Relaxed structures from a DFT study of Ni on Ca's site in CaF2 (Fm-3m)

They can include metastable forms and reference structures, such as a clean host or a free molecule. Learned potentials proposed many of the starting structures, and made any amorphous part.

A periodic cell (19 Ca, 40 F and 1 Ni atoms, charge -2), relaxed in HSE06:
60
Lattice="-2.7192 5.4383 8.1575 8.1575 5.4383 2.7192 -8.1575 5.4383 -2.7192" pbc="T T T"
F -4.081 4.039 -1.361
F -6.045 7.627 -0.518
Ca -5.44 5.518 -0.057
Ca -2.725 2.666 -0.009
Ca -2.712 8.21 -0.033
F -4.123 4.081 1.318
F -1.418 4.093 1.288
F 4.03 4.109 1.346
F 1.233 4.266 1.32
F -4.065 6.799 1.337
F -1.383 6.766 1.335
F -4.17 9.539 1.342
F 3.982 6.77 1.387
F 1.309 6.908 1.364
F 1.286 9.566 1.387
F -6.884 6.677 1.541
F -1.534 9.39 1.486
Ca -0.009 2.7 2.712
Ca -2.743 5.422 2.663
Ca 2.641 5.416 2.7
Ca -5.471 8.121 2.663
Ca -0.067 8.184 2.701
Ca -2.713 10.874 2.678
F -9.349 9.235 3.814
F -1.408 4.085 3.959
F -4.098 6.761 4
F -4.063 9.48 4.041
F -4.116 12.213 4.035
F 1.28 4.075 4.112
F -1.398 6.79 4.079
F 1.295 6.773 4.06
F 4 6.788 4.063
F -6.727 9.499 4.06
F -1.381 9.507 4.14
F 1.328 9.471 4.068
F -1.396 12.209 4.132
F 6.682 6.908 4.204
Ca -0.034 5.404 5.448
Ca -2.782 8.115 5.447
Ca 2.679 8.152 5.397
Ca -5.443 10.845 5.398
Ca -2.76 13.587 5.403
Ca -0.042 10.818 5.503
Ni -9.715 10.986 5.537
F 1.337 6.803 6.742
F -4.257 6.917 6.653
F 4.052 9.498 6.715
F -6.589 12.209 6.744
F -1.435 6.763 6.77
F -1.385 9.411 6.824
F -4.092 9.547 6.758
F 1.346 9.488 6.809
F -1.348 12.113 6.843
F -4.018 12.214 6.751
F 1.36 12.231 6.868
Ca -2.77 10.891 8.126
Ca -0.014 8.091 8.248
Ca 2.724 10.865 8.181
Ca -0.012 13.604 8.15
F 3.979 9.41 9.378

A periodic cell (19 Ca, 40 F and 1 Ni atoms, charge -2), relaxed in DD-RSH-CAM:
60
Lattice="-2.7192 5.4383 8.1575 8.1575 5.4383 2.7192 -8.1575 5.4383 -2.7192" pbc="T T T"
F -4.088 4.045 -1.36
F -6.025 7.652 -0.497
Ca -2.739 2.682 -0.008
Ca -5.422 5.546 -0.044
Ca -2.718 8.207 -0.031
F -4.126 4.092 1.315
F -1.416 4.111 1.278
F 4.028 4.122 1.348
F 1.233 4.274 1.323
F -4.057 6.802 1.338
F -1.373 6.771 1.337
F -4.18 9.548 1.344
F 1.272 9.637 1.335
F 3.968 6.774 1.383
F 1.312 6.937 1.366
F -6.879 6.674 1.541
F -1.573 9.365 1.521
Ca -0.005 2.708 2.717
Ca -2.735 5.427 2.66
Ca 2.638 5.419 2.701
Ca -5.464 8.122 2.658
Ca -0.072 8.192 2.701
Ca -2.727 10.874 2.69
F -9.29 9.158 3.741
F -1.403 4.088 3.939
F -4.088 6.761 3.994
F 1.334 9.473 4.045
F -4.12 12.209 4.035
F 1.278 4.079 4.112
F -1.391 6.789 4.101
F 1.286 6.776 4.061
F 3.974 6.793 4.057
F -6.702 9.498 4.06
F -4.057 9.478 4.052
F -1.39 12.194 4.146
F -1.376 9.502 4.157
F 6.61 6.966 4.26
Ca -0.025 5.388 5.448
Ca 2.678 8.154 5.397
Ca -5.438 10.845 5.404
Ca -2.759 13.573 5.39
Ca -2.778 8.107 5.458
Ca -0.038 10.812 5.499
Ni -9.708 10.962 5.518
F -4.3 6.949 6.623
F 1.334 6.806 6.744
F 4.059 9.499 6.697
F -6.584 12.213 6.747
F -1.455 6.699 6.839
F -1.372 9.379 6.833
F 1.348 9.489 6.804
F -4.084 9.551 6.759
F -4.007 12.202 6.752
F -1.338 12.078 6.854
F 1.368 12.225 6.863
Ca -2.769 10.887 8.129
Ca 0.001 13.595 8.129
Ca 2.723 10.863 8.169
Ca 0.01 8.107 8.273
F 3.943 9.369 9.337

A periodic cell (19 Ca, 40 F and 1 Ni atoms, charge -3, net moment 1 μB), relaxed in DD-RSH-CAM:
60
Lattice="-2.7192 5.4383 8.1575 8.1575 5.4383 2.7192 -8.1575 5.4383 -2.7192" pbc="T T T"
Ni -7.506 5.728 -2.034
F -5.655 7.917 -0.184
Ca -2.796 8.188 -0.055
Ca -2.763 2.694 -0.037
Ca -5.446 5.56 -0.021
F -1.451 4.177 1.224
F -4.152 4.048 1.304
F 1.191 4.144 1.29
F 1.3 6.731 1.345
F -1.382 6.805 1.253
F -4.006 6.734 1.378
F 3.979 6.787 1.365
F -4.126 9.546 1.362
F -6.866 6.667 1.544
F 1.475 9.297 1.476
F -1.534 9.393 1.452
Ca -2.725 5.376 2.647
Ca -5.458 8.115 2.594
Ca 0.09 2.61 2.678
Ca 2.622 5.327 2.679
Ca -0.056 8.152 2.673
Ca -2.708 10.869 2.692
F -1.438 6.735 3.921
F -9.391 9.375 3.907
F -1.392 4.027 3.971
F 3.887 6.739 4.021
F -4.112 6.759 3.996
F 1.253 6.77 4.037
F -4.066 9.475 4.017
F -4.054 12.219 4.025
F 1.264 4.099 4.135
F -6.733 9.445 4.054
F -1.387 9.469 4.118
F 1.311 9.467 4.121
F -1.358 12.159 4.189
F 6.391 7.128 4.385
Ca -0.041 5.425 5.433
Ca -2.75 8.11 5.426
Ca 2.667 8.112 5.39
Ca -5.408 10.828 5.371
Ca -2.715 13.596 5.42
Ca -0.037 10.794 5.495
F -1.082 7.083 6.431
F -4.259 6.913 6.632
F 1.455 6.705 6.743
F -4.082 9.523 6.718
F 4.057 9.495 6.699
F -6.63 12.166 6.688
F -4.027 12.18 6.709
F 1.342 9.442 6.81
F -6.76 9.513 6.756
F -1.411 9.569 6.821
F -1.353 12.21 6.832
F 1.349 12.187 6.847
Ca -2.773 10.885 8.108
Ca -0.014 13.59 8.143
Ca 2.723 10.857 8.15
Ca -0.087 8.076 8.28
F 3.922 9.348 9.335
F 1.32 9.595 9.449

A periodic cell (19 Ca, 40 F and 1 Ni atoms, charge -4), relaxed in DD-RSH-CAM:
60
Lattice="-2.7192 5.4383 8.1575 8.1575 5.4383 2.7192 -8.1575 5.4383 -2.7192" pbc="T T T"
Ni -7.44 6.127 -1.974
Ca -5.542 5.559 -0.119
F -5.582 7.981 -0.111
Ca -2.84 8.182 -0.05
Ca -2.764 2.699 -0.044
F -1.476 4.194 1.189
F -1.392 6.802 1.229
F -4.168 4.023 1.297
F 1.192 4.166 1.32
F 1.27 6.694 1.322
F -4.01 6.712 1.369
F 3.968 6.795 1.372
F -4.124 9.57 1.382
F -1.569 9.354 1.462
F -6.867 6.678 1.57
F 1.688 9.116 1.694
Ca 0.107 2.565 2.637
Ca -2.74 5.366 2.622
Ca -5.454 8.11 2.556
Ca 2.606 5.33 2.68
Ca -0.048 8.167 2.664
Ca -2.685 10.86 2.7
F -1.457 6.729 3.895
F -9.38 9.344 3.879
F -1.416 4.03 3.961
F 3.861 6.728 4.017
F -4.122 6.752 3.983
F 1.232 6.765 4.018
F -6.723 9.421 4.04
F -4.061 9.468 4.014
F -4.043 12.221 4.013
F 1.257 4.107 4.141
F -1.404 9.46 4.128
F 1.257 9.456 4.205
F -1.37 12.137 4.216
F 6.318 7.174 4.435
Ca -0.042 5.412 5.431
Ca -2.751 8.097 5.431
Ca 2.658 8.112 5.375
Ca -5.4 10.827 5.356
Ca -2.711 13.584 5.411
Ca -0.036 10.793 5.512
F -1.042 7.105 6.375
F -4.289 6.906 6.603
F 1.491 6.662 6.69
F -6.677 9.52 6.716
F -4.052 9.514 6.697
F 4.052 9.494 6.693
F -6.601 12.202 6.658
F -4.007 12.157 6.685
F 1.353 9.432 6.835
F -1.406 9.575 6.827
F -1.35 12.211 6.841
F 1.341 12.174 6.864
Ca 2.705 10.841 8.143
Ca -2.772 10.876 8.105
Ca -0.011 13.608 8.157
Ca -0.145 8.05 8.307
F 3.901 9.317 9.317
F 1.32 9.625 9.466

A periodic cell (19 Ca, 40 F and 1 Ni atoms, charge -4), relaxed in DD-RSH-CAM with forces of up to 0.13 eV/Å left:
60
Lattice="-2.7192 5.4383 8.1575 8.1575 5.4383 2.7192 -8.1575 5.4383 -2.7192" pbc="T T T"
Ni -7.557 5.876 -2.075
F -5.705 7.826 -0.242
Ca -5.53 5.52 -0.092
Ca -2.786 2.718 -0.05
Ca -2.815 8.175 -0.046
F -1.509 4.23 1.135
F -1.392 6.804 1.222
F -4.182 4.052 1.29
F 1.15 4.089 1.307
F 1.253 6.659 1.335
F -4.167 9.548 1.337
F -4.029 6.736 1.364
F 3.981 6.797 1.362
F -1.622 9.313 1.467
F -6.843 6.706 1.631
F 1.786 9.016 1.801
Ca -2.732 5.379 2.607
Ca -5.437 8.126 2.604
Ca 0.076 2.548 2.723
Ca 2.577 5.354 2.669
Ca -0.05 8.204 2.693
Ca -2.639 10.878 2.689
F -9.385 9.32 3.816
F -1.405 4.04 3.928
F -1.468 6.741 3.885
F 3.86 6.724 3.994
F -4.123 6.764 4.002
F 1.226 6.764 4.032
F -6.71 9.436 4.023
F -4.054 9.487 3.987
F -4.035 12.225 3.994
F 1.267 4.093 4.128
F -1.415 9.474 4.147
F 1.263 9.451 4.269
F -1.371 12.169 4.253
F 6.268 7.279 4.481
Ca -2.759 8.115 5.397
Ca 2.682 8.117 5.372
Ca -5.393 10.836 5.352
Ca -2.729 13.589 5.395
Ca -0.028 5.429 5.464
Ca -0.034 10.806 5.525
F -1.026 7.171 6.332
F -4.262 6.903 6.638
F 1.513 6.694 6.687
F -6.635 9.525 6.718
F -4.032 9.509 6.67
F 4.057 9.511 6.695
F -6.539 12.234 6.662
F -3.981 12.16 6.667
F -1.393 9.589 6.846
F 1.361 9.433 6.873
F -1.337 12.226 6.864
F 1.346 12.191 6.89
Ca -2.765 10.88 8.098
Ca -0.001 13.652 8.15
Ca 2.696 10.857 8.158
Ca -0.07 8.039 8.263
F 3.893 9.332 9.324
F 1.297 9.614 9.493

A periodic cell (19 Ca, 40 F and 1 Ni atoms, charge +3, net moment 1 μB), relaxed in DD-RSH-CAM:
60
Lattice="-2.7192 5.4383 8.1575 8.1575 5.4383 2.7192 -8.1575 5.4383 -2.7192" pbc="T T T"
F -4.279 4.069 -1.309
F -4.235 6.825 -1.274
Ca -2.818 2.826 0.025
Ca -5.373 5.431 0.138
Ca -2.757 8.064 0.142
F 1.143 1.212 0.599
F 0.711 9.795 1.122
F -6.808 6.804 1.196
F 1.441 6.877 1.337
F -4.214 9.504 1.316
F -1.358 3.85 1.397
F 1.445 4.032 1.398
F -4.066 4.089 1.448
F -1.321 6.547 1.395
F -4.086 6.746 1.482
F -1.755 9.055 1.775
Ca 2.789 5.463 2.711
Ca -5.46 8.161 2.699
Ca -2.786 10.759 2.704
Ca 0.008 2.793 2.785
Ca -2.698 5.421 2.829
Ca -0.076 8.083 2.76
F 7.041 6.116 3.812
F 1.367 9.485 3.95
F -1.397 12.237 3.898
F 1.356 4.067 4.057
F 1.425 6.77 4.063
F 4.203 6.815 4.052
F -6.924 9.497 4.081
F -4.206 9.55 4.065
F -4.141 12.19 4.053
F -1.334 4.039 4.221
F -4.092 6.837 4.209
F -1.347 6.789 4.157
F -1.378 9.555 4.201
F -9.676 10.298 4.295
Ca 0.149 5.405 5.326
Ca -2.819 8.343 5.329
Ca -2.757 13.435 5.308
Ca 2.715 8.126 5.419
Ca -0.007 10.888 5.356
Ca -5.54 10.912 5.452
F -1.055 7.192 6.512
F 1.384 9.551 6.719
F 1.349 12.216 6.721
F -1.348 12.406 6.726
F 1.326 6.835 6.818
F -4.184 9.47 6.789
F -1.346 9.605 6.839
F -4.138 12.302 6.786
F 4.087 9.489 6.949
F -3.329 6.593 6.98
F -3.783 15.184 7.472
Ca 2.687 10.89 8.036
Ni -2.69 5.462 8.139
Ca 0.091 13.499 8.131
Ca 0.186 8.35 8.226
Ca -2.707 10.864 8.156
F 1.582 9.55 9.495
F 1.568 12.276 9.451

A periodic cell (20 Ca and 40 F atoms), relaxed in DD-RSH-CAM:
60
Lattice="-2.7192 5.4383 8.1575 8.1575 5.4383 2.7192 -8.1575 5.4383 -2.7192" pbc="T T T"
Ca -8.131 5.462 -2.684
F -4.056 4.094 -1.328
F -6.78 6.821 -1.334
F -4.055 6.814 -1.329
Ca -2.695 2.741 0.033
Ca -5.41 5.458 0.032
Ca 0.023 5.458 0.031
Ca -2.691 8.179 0.033
F -4.055 4.104 1.39
F -1.333 4.094 1.39
F 1.385 4.101 1.392
F 4.103 4.091 1.392
F -6.774 6.811 1.389
F -4.054 6.824 1.392
F -1.337 6.811 1.394
F 1.382 6.82 1.391
F 4.101 6.811 1.395
F -4.054 9.544 1.395
F -1.335 9.532 1.396
F 1.388 9.542 1.397
Ca 0.023 2.738 2.75
Ca -2.696 5.453 2.751
Ca 2.743 5.456 2.752
Ca -5.414 8.177 2.752
Ca 0.025 8.176 2.75
Ca -2.693 10.901 2.756
F -1.334 4.105 4.113
F 1.384 4.091 4.111
F -4.052 6.814 4.111
F -1.337 6.822 4.109
F 1.384 6.812 4.109
F 4.101 6.822 4.113
F 6.814 6.812 4.111
F -9.487 9.533 4.114
F -6.772 9.542 4.112
F -4.055 9.532 4.111
F -1.331 9.543 4.109
F 1.386 9.533 4.11
F -4.054 12.253 4.112
F -1.334 12.264 4.114
Ca 0.027 5.46 5.47
Ca -2.693 8.182 5.471
Ca 2.742 8.176 5.47
Ca -5.413 10.897 5.472
Ca 0.024 10.896 5.471
Ca -2.694 13.618 5.474
F -4.054 6.826 6.829
F -1.335 6.812 6.822
F 1.385 6.823 6.83
F -4.057 9.542 6.83
F -1.335 9.533 6.832
F 1.384 9.543 6.831
F 4.1 9.531 6.83
F -4.054 12.263 6.829
F -1.333 12.25 6.831
F 1.384 12.261 6.83
Ca 0.024 8.177 8.188
Ca 2.744 10.898 8.19
Ca 0.025 13.614 8.191
F 4.104 9.546 9.55

A periodic cell (19 Ca, 40 F and 1 Ni atoms, charge +3, net moment 3 μB), relaxed in HSE06:
60
Lattice="-2.7192 5.4383 8.1575 8.1575 5.4383 2.7192 -8.1575 5.4383 -2.7192" pbc="T T T"
F -4.272 4.035 -1.3
F -4.234 6.828 -1.29
F -7.171 5.379 -1.098
Ca -2.734 8.094 0.036
Ca -2.745 2.688 0.051
Ca 0.003 5.427 0.052
Ca -5.25 5.423 0.201
F 1.013 1.349 0.368
F -1.014 9.4 1.114
F -6.742 6.803 1.261
F -1.337 3.945 1.444
F 1.404 4.023 1.374
F 1.418 6.93 1.371
F -3.941 9.495 1.366
F -4.017 4.028 1.456
F -1.317 6.71 1.549
F -3.981 6.765 1.464
Ni 7.8 5.309 2.657
Ca 2.801 5.422 2.705
Ca -5.388 8.128 2.717
Ca 0.025 2.734 2.778
Ca -2.708 5.334 2.813
Ca 0.026 8.082 2.792
Ca -2.798 10.903 2.775
F 6.749 6.444 3.868
F 1.393 9.473 3.937
F -1.41 9.477 3.978
F -1.368 12.246 3.997
F 1.469 4.036 4.058
F 1.367 6.732 4.088
F -4.039 6.826 4.149
F 4.071 6.787 4.102
F -6.841 9.439 4.114
F -4.182 9.578 4.09
F -1.336 6.782 4.234
F -4.11 12.229 4.152
F -1.285 4.053 4.263
F -9.783 9.784 4.577
Ca 0.216 5.31 5.437
Ca -2.867 8.35 5.421
Ca -0.007 10.877 5.354
Ca 2.72 8.111 5.458
Ca -5.534 10.887 5.506
Ca -2.754 13.543 5.468
F -1.228 6.924 6.13
F 1.368 9.533 6.698
F 1.378 12.196 6.725
F -1.399 9.548 6.781
F -1.349 12.298 6.765
F -3.795 6.598 6.884
F 1.328 6.777 6.85
F -4.196 9.486 6.857
F 4.094 9.48 6.87
F -4.124 12.223 6.881
Ca 0.112 8.298 8.107
Ca 2.726 10.867 8.084
Ca 0.088 13.48 8.12
F 1.433 9.515 9.482
F 1.496 12.22 9.485
F 4.085 9.607 9.601

A periodic cell (19 Ca, 40 F and 1 Ni atoms, charge -4), relaxed in HSE06:
60
Lattice="-2.7192 5.4383 8.1575 8.1575 5.4383 2.7192 -8.1575 5.4383 -2.7192" pbc="T T T"
Ni -7.406 6.138 -1.943
Ca -5.539 5.569 -0.129
F -5.582 7.988 -0.112
Ca -2.813 8.198 -0.057
Ca -2.768 2.694 -0.049
F -1.488 4.194 1.185
F -1.384 6.815 1.237
F -4.181 4.025 1.295
F 1.183 4.161 1.315
F 1.276 6.696 1.306
F -3.996 6.723 1.375
F 3.97 6.801 1.37
F -1.515 9.405 1.416
F -4.101 9.567 1.378
F -6.859 6.667 1.574
F 1.692 9.117 1.698
Ca 0.122 2.532 2.633
Ca -2.739 5.364 2.63
Ca -5.451 8.117 2.564
Ca 2.607 5.331 2.679
Ca -0.053 8.181 2.656
Ca -2.676 10.861 2.687
F -1.447 6.728 3.908
F -9.424 9.373 3.92
F -1.411 4.027 3.967
F 3.874 6.728 4.024
F -4.122 6.753 3.997
F 1.235 6.767 4.01
F -6.747 9.43 4.034
F -4.079 9.469 4.007
F -4.053 12.226 4.009
F 1.265 4.112 4.144
F -1.419 9.454 4.114
F 1.239 9.449 4.205
F -1.369 12.135 4.196
F 6.363 7.131 4.376
Ca -5.409 10.834 5.342
Ca -0.062 5.403 5.43
Ca -2.761 8.083 5.431
Ca 2.649 8.117 5.38
Ca -2.71 13.594 5.409
Ca -0.039 10.79 5.514
F -1.134 7.019 6.433
F -4.263 6.877 6.647
F 1.449 6.679 6.693
F -6.678 9.529 6.712
F -4.057 9.512 6.689
F 4.053 9.496 6.696
F -6.596 12.201 6.663
F -4.014 12.169 6.69
F 1.354 9.439 6.836
F -1.408 9.546 6.817
F -1.352 12.212 6.826
F 1.346 12.184 6.863
Ca -2.775 10.872 8.097
Ca 2.714 10.844 8.152
Ca -0.018 13.62 8.151
Ca -0.151 8.02 8.31
F 3.935 9.346 9.336
F 1.33 9.631 9.47

A periodic cell (19 Ca, 40 F and 1 Ni atoms, charge -2), relaxed in HSE06 with forces of up to 0.12 eV/Å left:
60
Lattice="-2.7192 5.4383 8.1575 8.1575 5.4383 2.7192 -8.1575 5.4383 -2.7192" pbc="T T T"
F -5.901 7.728 -0.407
Ca -5.433 5.536 -0.05
Ca -2.73 2.668 -0.011
Ca -2.721 8.2 -0.033
F -4.125 4.066 1.317
F -1.413 4.099 1.305
F 1.225 4.23 1.294
F -1.379 6.767 1.326
F -4.156 9.528 1.344
F -4.044 6.776 1.363
F 3.981 6.783 1.38
F 1.307 6.864 1.354
F 1.321 9.534 1.384
F -6.895 6.668 1.524
F -1.523 9.394 1.474
Ca -5.472 8.114 2.643
Ca 0.032 2.663 2.683
Ca -2.735 5.405 2.671
Ca 2.641 5.394 2.696
Ca -0.066 8.184 2.689
Ca -2.715 10.87 2.68
F -9.446 9.375 3.94
F -1.39 4.055 4.006
F -4.1 6.761 4.008
F -6.773 9.485 4.046
F -4.089 9.473 4.037
F -4.113 12.221 4.034
F 1.279 4.085 4.11
F -1.406 6.773 4.057
F 1.289 6.776 4.052
F 3.984 6.773 4.057
F -1.392 9.487 4.132
F 1.324 9.473 4.068
F -1.389 12.194 4.13
F 6.65 6.92 4.211
Ca -0.042 5.413 5.432
Ca -2.786 8.112 5.447
Ca 2.676 8.143 5.398
Ca -5.433 10.839 5.382
Ca -2.744 13.593 5.419
Ca -0.046 10.809 5.491
Ni -9.762 10.999 5.547
F 1.335 6.778 6.744
F -4.25 6.907 6.66
F 4.058 9.497 6.715
F -6.589 12.192 6.719
F -4.017 12.201 6.742
F -1.408 6.792 6.759
F -6.804 9.49 6.773
F -4.098 9.537 6.758
F -1.39 9.454 6.814
F 1.345 9.476 6.802
F -1.347 12.18 6.82
F 1.353 12.22 6.85
Ca -2.77 10.89 8.117
Ca 2.726 10.864 8.176
Ca -0.015 13.597 8.151
Ca -0.017 8.107 8.271
F 3.959 9.391 9.365
F 1.325 9.568 9.497

A periodic cell (19 Ca, 40 F and 1 Ni atoms, charge +3, net moment 1 μB), relaxed in DD-RSH-CAM:
60
Lattice="-2.7192 5.4383 8.1575 8.1575 5.4383 2.7192 -8.1575 5.4383 -2.7192" pbc="T T T"
F -4.277 4.072 -1.319
F -4.229 6.824 -1.301
Ca -2.833 2.815 0.031
Ca -0.017 5.436 0.019
Ca -5.409 5.442 0.107
Ca -2.778 8.071 0.134
F 1.183 1.229 0.684
F -6.841 6.785 1.205
F 0.721 9.821 1.165
F 1.429 6.898 1.34
F -4.231 9.512 1.329
F -1.383 3.851 1.403
F -4.088 4.099 1.419
F 1.4 4.074 1.422
F -1.355 6.558 1.391
F -4.117 6.755 1.464
F -1.754 9.074 1.75
Ca 2.77 5.473 2.734
Ca -5.461 8.166 2.718
Ca -2.811 10.742 2.708
Ca -0.021 2.765 2.783
Ca -2.744 5.415 2.81
Ca -0.101 8.08 2.772
F 7.052 6.152 3.767
F -1.447 12.214 3.891
F 1.366 9.475 3.952
F 1.329 4.034 4.053
F -1.413 6.743 4.122
F 1.404 6.753 4.079
F 4.191 6.823 4.064
F -6.903 9.516 4.075
F -4.159 9.512 4.104
F -4.23 12.174 4.059
F -1.385 3.999 4.208
F -4.112 6.823 4.218
F -1.362 9.543 4.191
F -9.57 10.296 4.368
Ca 0.067 5.359 5.284
Ca -2.807 13.41 5.292
Ca 2.708 8.165 5.385
Ca -2.733 8.28 5.361
Ca -0.019 10.877 5.369
Ca -5.511 10.837 5.487
F -0.415 7.314 6.344
F 1.359 9.55 6.739
F 1.327 12.223 6.726
F -1.369 12.413 6.715
F 1.307 6.834 6.822
F -4.185 9.442 6.806
F -4.15 12.279 6.795
F 4.052 9.477 6.931
F -1.406 9.607 6.864
F -3.176 6.623 6.965
F -3.705 15.223 7.442
Ca 2.665 10.889 8.029
Ca 0.07 13.521 8.118
Ni -2.621 5.491 8.15
Ca 0.1 8.387 8.261
F 1.559 9.565 9.511
F 1.55 12.277 9.453

A periodic cell (19 Ca, 40 F and 1 Ni atoms, charge -2), relaxed in DD-RSH-CAM with forces of up to 0.11 eV/Å left:
60
Lattice="-2.7192 5.4383 8.1575 8.1575 5.4383 2.7192 -8.1575 5.4383 -2.7192" pbc="T T T"
F -5.939 7.67 -0.452
Ca -2.732 2.68 -0.009
Ca -5.433 5.517 -0.031
Ca -2.737 8.187 -0.035
F -4.126 4.072 1.319
F -1.413 4.113 1.301
F 1.232 4.219 1.3
F -1.386 6.766 1.296
F -4.172 9.528 1.344
F -4.053 6.777 1.353
F 1.302 6.823 1.356
F 3.982 6.775 1.392
F 1.386 9.435 1.414
F -6.877 6.669 1.54
F -1.548 9.375 1.492
Ca 0.031 2.675 2.688
Ca -2.734 5.41 2.666
Ca 2.641 5.396 2.696
Ca -5.471 8.114 2.653
Ca -0.058 8.179 2.684
Ca -2.724 10.869 2.689
F -1.384 4.065 4.019
F -4.091 6.764 3.998
F -1.4 6.779 3.992
F -9.442 9.416 3.989
F -4.087 9.48 4.037
F -4.103 12.223 4.042
F 1.285 4.072 4.104
F 1.291 6.774 4.056
F 3.966 6.777 4.062
F -6.765 9.49 4.05
F -1.386 9.503 4.142
F 1.327 9.477 4.087
F -1.383 12.206 4.154
F 6.582 6.97 4.266
Ca -0.024 5.42 5.413
Ca -2.769 8.122 5.433
Ca 2.679 8.142 5.405
Ca -5.434 10.847 5.388
Ca -2.736 13.603 5.426
Ca -0.041 10.815 5.491
Ni -9.888 10.962 5.503
F -1.364 6.806 6.634
F -4.267 6.938 6.634
F 4.064 9.497 6.718
F -6.6 12.185 6.718
F -4.008 12.206 6.737
F 1.345 6.785 6.754
F -6.783 9.493 6.777
F -1.373 9.46 6.827
F 1.352 9.487 6.813
F -4.084 9.553 6.753
F -1.339 12.19 6.83
F 1.362 12.222 6.865
Ca -2.762 10.884 8.119
Ca 2.725 10.87 8.174
Ca -0.001 13.58 8.172
Ca -0.01 8.12 8.262
F 3.945 9.386 9.361
F 1.315 9.558 9.497

A periodic cell (19 Ca, 40 F and 1 Ni atoms, charge -2, net moment 2 μB), relaxed in DD-RSH-CAM:
60
Lattice="-2.7192 5.4383 8.1575 8.1575 5.4383 2.7192 -8.1575 5.4383 -2.7192" pbc="T T T"
F -5.813 7.773 -0.34
Ca -2.741 2.687 -0.007
Ca -5.433 5.538 -0.032
Ca -2.746 8.184 -0.036
F -4.127 4.068 1.313
F -1.401 4.126 1.306
F 1.229 4.165 1.269
F -1.384 6.774 1.274
F 1.312 6.754 1.346
F -4.152 9.523 1.347
F -4.037 6.754 1.364
F 3.997 6.776 1.387
F 1.419 9.327 1.433
F -6.892 6.662 1.513
F -1.523 9.39 1.47
Ca -5.474 8.106 2.621
Ca 0.061 2.649 2.679
Ca -2.726 5.399 2.665
Ca 2.642 5.367 2.688
Ca -0.056 8.149 2.681
Ca -2.725 10.87 2.686
F -4.096 6.765 4
F -1.404 6.758 3.955
F -6.802 9.472 4.04
F -4.109 9.484 4.024
F -4.101 12.221 4.038
F -1.375 4.042 4.07
F 1.279 4.082 4.1
F 1.289 6.775 4.054
F 3.94 6.761 4.053
F -1.396 9.491 4.128
F 1.315 9.477 4.096
F -9.505 9.556 4.124
F -1.386 12.185 4.167
F 6.532 7.011 4.3
Ca -0.018 5.435 5.398
Ca -2.779 8.13 5.409
Ca 2.679 8.144 5.402
Ca -5.433 10.841 5.38
Ca -2.74 13.601 5.432
Ca -0.041 10.81 5.489
Ni -10.03 11.005 5.553
F -1.347 6.837 6.547
F -4.252 6.926 6.646
F -4.085 9.546 6.748
F 4.074 9.497 6.722
F -6.603 12.178 6.707
F -4.009 12.202 6.727
F 1.354 6.766 6.754
F -6.777 9.503 6.766
F -1.379 9.494 6.815
F 1.348 9.472 6.816
F 1.364 12.208 6.85
F -1.339 12.254 6.817
Ca -2.761 10.886 8.113
Ca 2.733 10.864 8.162
Ca 0.014 13.556 8.184
Ca -0.005 8.129 8.286
F 3.97 9.399 9.38
F 1.338 9.571 9.483

A periodic cell (19 Ca, 40 F and 1 Ni atoms, net moment 2 μB), relaxed in DD-RSH-CAM:
60
Lattice="-2.7192 5.4383 8.1575 8.1575 5.4383 2.7192 -8.1575 5.4383 -2.7192" pbc="T T T"
F -6.632 6.977 -1.192
Ni 0 0.001 0.002
Ca -2.687 2.672 0.002
Ca 0 5.437 0.001
Ca -5.425 5.475 -0.003
Ca -2.716 8.152 -0.035
F -1.271 9.594 1.136
F -4.066 4.063 1.328
F 1.282 9.754 1.279
F -1.367 4.054 1.377
F 4.005 4.087 1.38
F 1.335 4.186 1.36
F -6.803 6.799 1.435
F -4.073 6.8 1.377
F -1.354 6.821 1.386
F 4.097 6.809 1.368
F 1.366 6.903 1.353
F -4.037 9.51 1.375
Ca 0.045 2.73 2.732
Ca -2.72 5.43 2.72
Ca 2.723 5.455 2.729
Ca -5.439 8.156 2.737
Ca 0.007 8.212 2.68
Ca -2.681 10.865 2.684
F 7.027 6.716 3.996
F -1.367 9.507 4.013
F 1.361 9.522 4.042
F -1.371 12.232 4.036
F -1.349 4.08 4.123
F 1.379 4.101 4.1
F -4.082 6.793 4.118
F -1.354 6.806 4.144
F 1.363 6.813 4.064
F 4.152 6.788 4.082
F -6.874 9.524 4.078
F -4.083 9.503 4.094
F -4.098 12.215 4.058
F -9.753 9.602 4.166
Ca 2.719 8.159 5.421
Ca -5.444 10.859 5.429
Ca 0 10.884 5.438
Ca -2.765 13.584 5.426
Ca -0.039 5.448 5.475
Ca -2.726 8.102 5.478
F 4.084 9.516 6.721
F 1.318 6.803 6.783
F -4.086 9.407 6.805
F -6.816 9.505 6.79
F -1.366 9.495 6.771
F 1.353 9.513 6.782
F -4.055 12.124 6.799
F -6.728 12.227 6.779
F 1.346 12.25 6.83
F -1.353 12.262 6.782
F -4 6.553 6.883
F -1.446 6.724 7.016
Ca -0.005 8.161 8.193
Ca 2.704 10.836 8.161
Ca -0.034 13.641 8.158
F 3.906 9.329 9.344
